Calculated properties

Within r2SCAN, a dolomite-type SrMg(CO3)2(10-14) slab is found to have a valence band maximum below the vacuum level of 6.32 eV.
The (0001) surface of TiGeO3 in R-3 was studied in r²SCAN+U+rVV10, where its valence band maximum below the vacuum level equals 5.61 eV.
Within r2SCAN, a X2-lutetium orthosilicate(10-1) slab is found to have a valence band maximum below the vacuum level of 7.12 eV.
The (100) surface of rock-salt SnTe in Fm-3m was studied in r²SCAN+rVV10, where its valence band maximum below the vacuum level equals 4.15 eV.
Within r2SCAN, the (111) surface of ceria (cerium(IV) oxide) is found to have a valence band maximum below the vacuum level of 6.57 eV. Measurements on CeO2 (Fm-3m) find an ionisation energy of 7.7 eV (film, (111) face, photoelectron spectroscopy).
Within r2SCAN, the (110) surface of K2ZnSiTe4 in I-42m is found to have a valence band maximum below the vacuum level of 3.31 eV.
a HoTiO3Cl(001) slab in C2/m, No. 12 was studied in r²SCAN+rVV10 (remark: 4f levels left out), where its valence band maximum below the vacuum level equals 7.79 eV.
Within r2SCAN, a B-type yttrium(III) oxide(20-1) slab is found to have a valence band maximum below the vacuum level of 6.43 eV.
The (110) surface of chalcopyrite MgSnAs2 in I-42d was studied in r2SCAN, where its valence band maximum below the vacuum level equals 5.42 eV.
Within r2SCAN, a C2H7B7P2ICl(10-2) slab in P21/c, No. 14 is found to have a valence band maximum below the vacuum level of 6.22 eV.
a Ga2AlAsSe3(010) slab in Cm, No. 8 was studied in r²SCAN+rVV10, where its valence band maximum below the vacuum level equals 5.55 eV.
The (100) surface of NbVO5 in Pnma was studied in r2SCAN, where its valence band maximum below the vacuum level equals 8.55 eV.
The (120) surface of Au3PSe4 in Pmn21 was studied in r2SCAN, where its valence band maximum below the vacuum level equals 5.19 eV.
an ordered In0.75Al0.25P(102) slab in I-42m, No. 121 was studied in r2SCAN, where its valence band maximum below the vacuum level equals 5.58 eV.
a Li2SrSiSe4(100) slab in I-42m, No. 121 was studied in r2SCAN, where its valence band maximum below the vacuum level equals 6.29 eV.
The (001) surface of bridgmanite (magnesium metasilicate) was studied in r²SCAN+U, where its valence band maximum below the vacuum level equals 6.82 eV.